r²SCAN gives CaGaAlSe2S2 [P21] (-0.8% biaxial strain in the (010) plane) a unit-cell parameter a of 6.915 angstrom, a lattice parameter c of 6.921 angstrom, a ρ_calc of 3.515 g/cm3, an average nearest-neighbour interatomic distance of 2.372 angstrom and a d_max from Ga to its first coordination shell of 2.423 angstrom.
optB86b-vdW+SOC predicts that AgMnO2 [C2/m] ((100)-plane biaxial strain: -1%) (remark: not the ground state) has a density of states within about 0.2 eV of the Fermi energy of 0.102 states/eV per atom, a largest on-site spin moment of 3.591 Bohr magnetons and a maximum on-site orbital magnetic moment (absolute value) of 0.005 Bohr magnetons.
SCAN gives BaGa3Si [I4mm] an atomic volume of 21.8 Å³ per atom.
HSE predicts that MnRhPtAl [F-43m] (remark: doubtful: the cell is unstable against strain in DFT) has a bulk modulus B of 188 GPa.
r²SCAN gives Ti3FeAl4 [P4/mmm] (lattice parameters set to Mn3FeAl4 values) (remark: doubtful: it relaxed to a cell whose proportions differ from the given one's by over 8%) a lowest zone-centre optic mode frequency (negative when imaginary) of 138.8 cm^-1.
HSE predicts that Sc3Pt2Ga [P4/mmm] has a bulk modulus B of 122 GPa.
HSE gives CaSnN2 [I-42d] an atomic volume of 15.8 Å³ per atom.
GGA-PBEsol gives Al6P2AsSb3 [P3m1] a polycrystalline shear modulus in the Voigt-Reuss-Hill approximation of 33.24 GPa, a Hill Young's modulus E_H of 85.05 GPa, a c11 of 112.3 GPa, a c12 of 43.01 GPa and a c13 of 33.29 GPa.
vdW-DF-cx gives ordered KNa0.5Li0.5S0.5Se0.5 [Pmm2] a mixing energy relative to K2Li2SSe and K2Na2SSe in the P4mm structure of 24.37 meV atom⁻¹.
LDA predicts that KBaAs [P63/mmc] (remark: doubtful: the gap is so narrow that the bands may be inverted) has a direction-averaged hole mass m_h (harmonic mean) of 0.141 m_0.
CAM-B3LYP predicts that Hg2SSe [P3m1] has a theoretical electronic band gap of 2.48 eV.
MS2 gives CsKPdH2 [I4mm] (remark: doubtful: it includes the strain energy of another functional's geometry) a heat of formation of -0.20 eV/atom.
GGA-PBEsol gives MgCd4Hg3S8 [P3m1] a c13 of 44.03 GPa, a c33 of 92.61 GPa, a c44 of 14.27 GPa, a polycrystalline Poisson's ratio ν (Hill average) of 0.373, a longitudinal sound velocity v_l (polycrystalline) of 3.835 km/s and a polycrystalline shear wave velocity of 1.724 km/s.
When NaLa2RuO6 (monoclinic double perovskite, P21/c) is measured, the ordered moment is 1.87 μB (for Ru, 4 K, neutron powder diffraction). r²SCAN predicts that NaLa2RuO6 [C2/m] (remark: not the ground state) has a direction-averaged hole mass m_h (harmonic mean) of 2.253 m_0 and a largest on-site spin moment of 1.784 Bohr magnetons.
AM05 predicts that ZnSiSb2 [Pna21] has an electron effective mass m* of 0.14 m_0.
r²SCAN predicts that PbBe7S5Se3 [P3m1] has a ρ_calc of 4.019 g/cm3, an average nearest-neighbour interatomic distance of 2.185 angstrom, a unit-cell parameter a of 3.575 angstrom, a lattice parameter c of 24.92 angstrom and a ⟨d_NN⟩ (Pb site, 4-fold coordination) of 2.782 angstrom.
r²SCAN predicts that CaCd3ZnTe5 [R3m] (remark: without LO-TO splitting) has a highest optical phonon frequency at Γ of 226 cm^-1.
r2SCAN-L gives V2GeO [R3m] an atomic volume of 11.5 Å³ per atom.
r²SCAN gives Y3PS2 [P-3m1] an atomic volume of 21.7 Å³ per atom.
r2SCAN+rVV10 predicts that Rb2PbCd2Se4 [C2/m] has an electron effective mass m* of 0.51 m_0.
In experiments on unstrained ZnSnP2 (chalcopyrite, I-42d), the band gap is 1.66 eV (at Γ). r²SCAN gives zinc tin diphosphide (ZnSnP2) [P-4m2] ((001)-plane biaxial strain: -0.8%) a theoretical electronic band gap of 0.89 eV.
r²SCAN predicts that LiAgAl2Te4 [I-4] has an atomic volume of 30.4 Å³ per atom.
HSE gives LaAuAs [I41md] a heat of formation of -1.11 eV/atom.
LDA predicts that Zr3Ga [P63/mmc] has a density of states within about 0.2 eV of the Fermi energy of 0.878 states/eV per atom.
HLE16 gives Cs3SeO4F [P-43m] (remark: doubtful) a direction-averaged hole mass m_h (harmonic mean) of 5.037 m_0.
When unstrained ZnS (phase not stated) is measured, the refractive index is 2.35 (visible to near-IR). When unstrained ZnS (wurtzite, P63mc) is measured, the size of the birefringence is 0.02. When unstrained ZnS (zinc blende, F-43m) is measured, the electronic permittivity is 5.1. r²SCAN gives zinc monosulfide (ZnS) [P63mc] ((0001)-plane biaxial strain: +2%) a lowest zone-centre optic mode frequency (negative when imaginary) of 18.19 cm^-1, a direction-averaged optical dielectric constant of 5.433, a n_avg (long-wavelength limit, mean over directions) of 2.331 and a signed birefringence (n_ε − n_ω) of -0.029.
GGA-PBEsol gives AgGa2Ge [P4/mmm] a ρ_calc of 7.537 g/cm3, an average nearest-neighbour interatomic distance of 2.878 angstrom, a unit-cell parameter a of 4.280 angstrom, a lattice parameter c of 3.848 angstrom and a ⟨d_NN⟩ (Ag site, 12-fold coordination) of 2.927 angstrom.
In the lab, KAlSiO4 (P63) shows a volume of 14.32 Å³/atom (diffraction). GGA-PBEsol predicts that KAlSiO4 [I-4] has an atomic volume of 15.4 Å³ per atom.
SevenNet-l3i5 (machine-learned potential) gives magnesium orthostannate (Mg2SnO4) [P-3m1] an atomic volume of 12.5 Å³ per atom.
GGA-PBEsol predicts that K2AcAlSe4 [P2/m] (remark: doubtful) has a static dielectric constant κ of 30.1.
GGA-PBEsol predicts that Mg3RhAl3Si2 [P-62m] has a heat of formation of -0.35 eV/atom.
r²SCAN gives Sc2Zr2Au [I4/mmm] a ρ_calc of 7.121 g/cm3, an average nearest-neighbour interatomic distance of 3.040 angstrom, a unit-cell parameter a of 3.234 angstrom, a lattice parameter c of 20.93 angstrom and a ⟨d_NN⟩ (Au site, 12-fold coordination) of 3.031 angstrom.